First-principles data

We ran LAK on Au<sub>2</sub>Mg (I4/mmm, No. 139) and found that its density of states within about 0.2 eV of the Fermi energy is 0.298 states/eV per atom and its Fermi-surface average of v<sub>F</sub> is 11.50 10⁵ m/s.
When SrGa<sub>2</sub> (P6/mmm, No. 191) (-3% uniaxial strain along [1-100]) is calculated with optB88-vdW, the mean atomic volume is 26 A^3/atom.
We ran WC on Mo<sub>4</sub>FeS<sub>8</sub> (F-43m, No. 216) (on the lattice of V4FeS8) and found that its calculated band gap is 0.0 eV.
When Cu3BrI2 (Cm) (Imm2 order) is calculated with DFT-r2SCAN, the calculated band gap is 1.3 eV.
When PdCoNi (P-6m2, No. 187) is calculated with MACE-MPA-0 (machine-learned potential), the shear modulus (VRH average) is 71.02 GPa, the Young's modulus (Voigt–Reuss–Hill average) is 187.2 GPa, the Poisson's ratio from the Hill-averaged bulk and shear moduli is 0.318, the longitudinal acoustic velocity (polycrystalline average) is 5.237 km s⁻¹, the polycrystalline transverse sound velocity is 2.706 km s⁻¹ and the Debye temperature Θ<sub>D</sub> from the average sound velocity is 385.7 K.
We ran DFT-r2SCAN on In4Sb3P (P-43m) (remark: doubtful: it includes the strain energy of another functional's geometry) and found that its formation energy from the elements is -0.2 eV per atom.
When BAl<sub>5</sub>P<sub>6</sub> (Cm, No. 8) is calculated with DFT-PBE, the formation energy from the elements is -0.5 eV per atom.
We ran DFT (LDA) on C11b WSi<sub>2</sub> (-3.6% uniaxial strain along [001]) (remark: without LO-TO splitting) and found that its highest phonon wavenumber at q = 0 (without LO–TO splitting) is 508 cm-1. In the lab, WSi2 (I4/mmm) shows a highest zone-centre phonon of 450 cm⁻¹ (film, Raman scattering).
We ran PBE+D3(BJ) on 3R-MoS<sub>2</sub> (+1% biaxial strain in the (0001) plane) and found that its static k value is 13. As measured, unstrained MoS2 (2H, P63/mmc) has a static permittivity of 6.28 (single crystal, along c, 298 K, derived from single-oscillator fit, infrared reflectance).
We ran DFT-HSE06 on an atomically thin sheet of TiMoSe<sub>4</sub> (on the lattice of WMoSe4) (remark: doubtful: this k-mesh is coarse for a metal) and found that its work function φ is 5.7 eV.
When RuO<sub>4</sub> (C2/c, No. 15) is calculated with DFT-HSE06, the calculated band gap is 3.5 eV.
We ran DFT-r2SCAN on LaScO3 (P3m1) (at 8 GPa) and found that its volumetric strain is -5.540 %.